First-principles data

| compound | symmetry | system | theory | remark | result | experimental value |
|---|---|---|---|---|---|---|
| HfO2 (hafnium(IV) oxide) | Pca21, no. 29 | -2% biaxial strain in the (100) plane | PBEsol | - | mean atomic volume 10.7 Å^3/atom | unstrained HfO2 (P21/c): volume = 11.53 Å³/atom (diffraction) |
| Zn2HgSnS4 | Pmm2, no. 25 | - | MS0 | doubtful: it includes the strain energy of another functional's geometry | E_form -0.28 eV/atom | - |
| Pd2AuAgSn | P3m1 | - | r2SCAN | - | mean atomic volume 18.9 Å^3/atom | - |
| AgMgRhH6 | F-43m, no. 216 | - | PBEsol | - | mean atomic volume 8.3 Å^3/atom | - |
| Ta3NbVN5 | P3m1 | - | r²SCAN+SOC | - | E_form -1.30 eV/atom | - |
| In3Al3As2Sb4 | P3m1 | on the lattice of In3Al3P2Sb4 | r2SCAN | without LO-TO splitting | highest-frequency Γ mode without LO–TO splitting 362 cm-1 | - |
| MgSiAs2 (magnesium silicon arsenide) | Pna21, no. 33 | - | r²SCAN+D3(BJ) | - | E_form -0.41 eV/atom | - |
| BaSb2Te4 | R-3m, no. 166 | - | r²SCAN+rVV10 | - | lowest Γ-point phonon frequency excluding acoustic modes (imaginary reported as negative) 28.57 cm-1 | - |
| NbZrS3Te | P3m1 | - | rVV10 | - | bulk modulus 40 GPa | - |
| Ti3MoIr2 | Cmmm, no. 65 | - | HSE06 | - | DOS within ~0.2 eV of EF 0.201 states/eV per atom | - |
| LuNiSiN | P4/nmm | - | SevenNet-l3i5 (machine-learned potential) | - | E_form -1.01 eV/atom | - |
| ordered Ca0.25Sr0.75S | P4/mmm, no. 123 | -1.5% biaxial strain in the (100) plane | DD-RSH-CAM | - | calculated smallest valence-to-conduction band gap at the same k-point 4.113 eV | - |